DFT results

tin(II) chloride (SnCl2) [No. 225]; r2SCAN+rVV10; V/N: 27.0 Å^3/atom [observed: SnCl2 (Pnma): volume = 26.49 Å³/atom (diffraction)]
W2O3I4 [No. 12]; HSE06+D3; V/N: 26.0 Å^3/atom
B1 cadmium sulphide; r2SCAN; V/N: 20.3 Å^3/atom [observed: CdS (F-43m): volume = 24.81 Å³/atom (diffraction)]
SrSb [P63/mmc]; r2SCAN; V/N: 37.5 Å^3/atom
Cs2CeI6 [No. 225]; PBE; V/N: 50.8 Å^3/atom
NaZnP [R3m]; r2SCAN+rVV10; V/N: 21.6 Å^3/atom
MgCo6P4 [No. 139]; r2SCAN; V/N: 11.7 Å^3/atom [observed: MgCo6P4 (P-6m2): volume = 11.62 Å³/atom (diffraction)]
BaHgGeTe4 [No. 82]; r2SCAN+rVV10; V/N: 36.0 Å^3/atom